{"formula": "TaMnPt₆", "sg": "P4/mmm", "xc": "DFT (PBEsol)", "longitudinal sound velocity vl (polycrystalline) [km/s]": 4.649, "isotropic aggregate VS [km/s]": 2.432, "elastic-constant Debye temperature TD [K]": 328.2}
{"formula": "K₂BaPb₂Te₄", "sg": "C2/m", "xc": "r2SCAN meta-GGA", "remark": "doubtful: it includes the strain energy of another functional's geometry", "formation energy from the elements [eV atom⁻¹]": -1.06}
{"formula": "HfZrPdS₆", "sg": "P1", "case": "biaxial ε∥ = +2%, (010) plane", "xc": "HSE06+D3", "V/N [Å3/atom]": 21.0}
{"formula": "SrCaNi₂O₄", "sg": "I4/mmm", "xc": "AM05", "remark": "doubtful: it includes the strain energy of another functional's geometry", "formation energy from the elements [eV atom⁻¹]": -1.82}
{"formula": "Mg₂HgZnTe₄", "sg": "Pm", "xc": "HSE06 hybrid DFT", "lattice parameter along the a axis [Å]": 7.842, "b [Å]": 4.529, "lattice constant c [Å]": 7.854, "crystal density [g/cc]": 5.212, "avg. NN distance rNN [Å]": 2.736, "lattice parameter β (conventional cell) [°]": 109.5}
{"formula": "HfTiLiCuSn₄", "sg": "Pmm2", "xc": "r2SCAN meta-GGA", "mean density of states in a window of roughly ±0.2 eV centred on EF [states/eV per atom]": 0.520}
{"formula": "CaReF₆", "sg": "R-3m", "xc": "HSE06 hybrid DFT", "calculated band gap [eV]": 4.06}
{"formula": "IrB", "sg": "Cmcm", "xc": "PBEsol+D3(BJ)+SOC", "V/N [Å3/atom]": 10.7}
{"formula": "BaGe4O9", "sg": "P321", "xc": "r2SCAN meta-GGA", "lattice parameter along the a axis [Å]": 11.65, "lattice constant c [Å]": 4.755, "crystal density [g/cc]": 5.098, "avg. NN distance rNN [Å]": 1.831, "distance from germanium to the closest atom in its first coordination shell [Å]": 1.740, "first-shell Ge bond distance (max.) [Å]": 1.902, "observed": "a = 11.61, c = 4.74 Å (X-ray powder diffraction); BaGe4O9 (hexagonal): density = 5.09 g/cm³"}
{"formula": "Zr₂Ti₂MoC₄", "sg": "Cm", "case": "biaxial ε∥ = -3%, (001) plane", "xc": "r2SCAN meta-GGA", "mean density of states in a window of roughly ±0.2 eV centred on EF [states/eV per atom]": 0.419, "energy difference ΔE with respect to the unstrained lattice [meV per atom]": 36.27, "average of the two in-plane principal stresses (tension taken as positive) [GPa]": -16.06}
{"formula": "CaWO₄", "sg": "R-3m", "xc": "M06-SX", "calculated band gap [eV]": 3.64}
{"formula": "BaNiIrSi₂", "sg": "I-4m2", "xc": "SCAN+rVV10", "formation energy from the elements [eV atom⁻¹]": -0.67}